Simulation summary

Task: estimate the PBE result for a (11-20)-oriented surface of wurtzite BeTe (8.0 Å thick layer).
Answer: CBM depth below vacuum 3.11 eV

Q: What does PBEsol give for Ge7Si3 (R3m)?
A: The calculated largest spacing between adjacent energy levels near the Fermi level is 0.329 eV and the calculated energy separation between the highest filled and lowest empty states is 0.329 eV.

Task: estimate the PBEsol result for a gallium substitutional on cadmium (GaCd) in antiperovskite Ni3CdC (Pm-3m) (1/8 substitution).
Answer: substitutional energy -0.99 eV

Q: What does PBE give for a (100)-oriented surface of TiTaGe2Si2 (C2) (4.3 Å thick layer)?
A: The average nearest-neighbor distance is 2.603 Å, the geometric slab thickness excluding atomic radii is 3.182 Å and the smallest interatomic separation is 2.565 Å.

Q: What does r2SCAN+rVV10 give for Ir substituting for Co (14-fold site) in Ru2Co3Si5 (P4/mmm) (1 in 12) (remark: doubtful: it includes the strain energy of another functional's geometry)?
A: The substitutional energy is 0.23 eV.

Experiment gives Sn (I41/amd) a mean surface energy of 0.685 J/m² (solid-vapour, at the melting point).
Task: estimate the PBEsol result for a (100)-oriented surface of white tin (Sn) (8.7 Å thick layer).
Answer: specific surface energy 0.53 J m-2

Task: estimate the PBE result for a (010)-oriented surface of Li4GeSiS6 (Cm) (17.7 Å thick layer).
Answer: CBM depth below vacuum 3.60 eV

Task: estimate the LDA result for a (100)-oriented surface of AgCuNiSn (Pmn21) (6.7 Å thick layer).
Answer: D(E) averaged from about 0.2 eV below to about 0.2 eV above EF 0.631 states/eV per atom

Q: What does PET-MAD-S 1.6 (machine-learned potential) give for a (11-20)-oriented surface of RhPt (R-3m) (8.3 Å thick layer)?
A: The specific surface energy is 2.35 J m-2.

Task: estimate the PBE result for a bismuth substitutional on molybdenum (BiMo) in a sheet of NbMoS4 (-1% in-plane biaxial strain, 25% Bi doping).
Answer: D(E) averaged from about 0.4 eV below to about 0.4 eV above EF 0.358 states/eV per atom

Task: estimate the PBE result for the (010) surface of BaNCSCl (P21/m) (9.1 Å film) (remark: doubtful: it includes the strain energy of another functional's geometry).
Answer: specific surface energy 0.23 J m-2

Q: What does LDA give for a (10-10)-oriented surface of RbFeMo2O8 (P-3m1) (14.6 Å thick layer)?
A: The work function Φ is 5.17 eV.

Measurements on the (110) surface of GaP (F-43m) find an electron affinity of 3.74 eV ((110) face, photoemission ionisation energy less the band gap).
Task: estimate the PBE result for a (110)-oriented surface of GaP (5.8 Å thick layer).
Answer: CBM depth below vacuum 4.90 eV

Q: What does revPBE give for a (11-20)-oriented surface of Ga4AlP5 (R3m) (5.7 Å thick layer)?
A: The ionization potential is 5.21 eV.

Task: estimate the PBE+U result for the (100) surface of ZrTiO4 (Pmn21) (3.9 Å film).
Answer: CBM depth below vacuum 3.01 eV

Task: estimate the PBE result for Sr4ZrSn3O12 (P4/m).
Answer: mean atomic volume 13.8 Å³/atom